First-principles data

Formula & Space group & lab value & Theory & Remark & ΔHf [eV per atom] \\
\hline
Tl2CdSnSe4 & I-42m, no. 121 & - & r²SCAN, corrected for spin-orbit coupling & - & -0.5 \\
Mn3Al2Si3O12 garnet & - & formation enthalpy -5686.9 kJ/mol (spessartine, 298 K) & r²SCANh & - & -2.9 \\
Mn7SiO12 & I41/acd & formation enthalpy -4261 kJ/mol (braunite, powder, 298.15 K, phase equilibrium with third-law analysis) & HSEsol & - & -2.2 \\
rutile iron(II) fluoride & P4_2/mnm, no. 136 & formation enthalpy -705.8 kJ/mol (rutile type, 298 K) & OFR2 & - & -2.0 \\
KY(TeO3)2 & Pnma, no. 62 & - & HSE06, corrected for spin-orbit coupling & - & -1.9 \\
Ba2GdInTe5 & Cmc2_1, no. 36 & - & GGA-PBE & - & -1.3 \\
Ba3Gd2P4S16 & Pbcn, no. 60 & - & r²SCAN & - & -1.4 \\
α-P4S3 & Pnma & formation enthalpy -224.2 kJ/mol (298 K) & vdW-DF-cx & - & -0.1 \\
rock-salt thorium mononitride & Fm-3m, no. 225 & formation enthalpy -391.2 kJ/mol (298.15 K, National Bureau of Standards selected value) & revPBE & - & -1.4 \\
YB6 & Pm-3m & - & DFT-LDA & - & -0.4 \\
GdRu2 & P63/mmc & formation enthalpy -65.1 kJ/mol (powder, direct synthesis calorimetry) & optB86b-vdW & - & -0.3 \\
Mo5Ge3 & P6_3/mcm, no. 193 & - & vdW-DF-cx & - & -0.1 \\
InPS4 & I-4 & - & BEEF-vdW & - & -0.4 \\
L12 NbRh3 & - & - & PET-OMat (a learned potential that was trained on PBE), at its own relaxed structure and not DFT's & - & -0.5 \\
cesium tin iodide (CsSnI3) & Pnma, no. 62 & - & vdW-DF3-opt2 & it relaxed far from the starting structure & -1.0 \\
AlB2-type niobium diboride & - & formation enthalpy -60 kcal/mol (298 K) & optB86b-vdW & - & -0.7 \\
β-lead dioxide & P4_2/mnm, no. 136 & formation enthalpy -277 kJ/mol (tetragonal) & HSE06, corrected for spin-orbit coupling & - & -0.7 \\
NbSbO4 & Pna2_1, no. 33 & - & BLYP & - & -2.2 \\
B3 aluminum arsenide & - & formation enthalpy -120 kJ/mol (298 K, thermochemical tables) & r²SCAN+D3 & - & -0.6 \\
B11 TiAg & P4/nmm, no. 129 & formation enthalpy -3.199 kJ/mol (powder, direct synthesis calorimetry) & BEEF-vdW & - & 0.0 \\
ErBiW2O9 & Pnma & - & PBE+U & - & -2.5 \\
spinel silver tungstate & - & Ag2WO4 (phase not stated): formation enthalpy -221.2 kcal/mol (298 K) & HSE & - & -1.3 \\
NaI & Fm-3m & formation enthalpy -287.8 kJ/mol (298 K) & GGA-PBEsol & - & -1.3 \\
Hf3Ge2 & P4/mbm, no. 127 & - & GGA-PBE & - & -0.7 \\
Cu3SbSe3 & Pnma, no. 62 & formation enthalpy -164 kJ/mol, or -0.2428 eV/atom (298 K, EMF) & rev-vdW-DF2 & - & -0.1 \\
rhodium germanide (RhGe) & Pnma, no. 62 & formation enthalpy -113.8 kJ/mol (direct synthesis calorimetry) & MACE-MPA-0 (a learned potential that was trained on PBE), at its own relaxed structure and not DFT's & - & -0.6 \\
rock-salt strontium oxide & - & formation enthalpy -141 kcal/mol (rock salt) & r²SCANh & - & -3.0 \\
Rh2Si & Pnma, no. 62 & - & GGA-PBEsol & - & -0.8 \\
L12 scandium trialuminide & - & formation enthalpy -174 kJ/mol (L12 ordered cubic, 300 K) & r²SCAN+D4 & - & -0.5 \\
CsLaP4O12 & P2_1, no. 4 & - & HSE & - & -2.6 \\
strontium hydroxide (Sr(OH)2) & Pnma, no. 62 & formation enthalpy -959 kJ/mol (298 K) & r²SCAN & - & -2.0 \\
iridium trisilicide (IrSi3) & P6_3mc, no. 186 & - & vdW-DF3-opt2 & - & 0.1 \\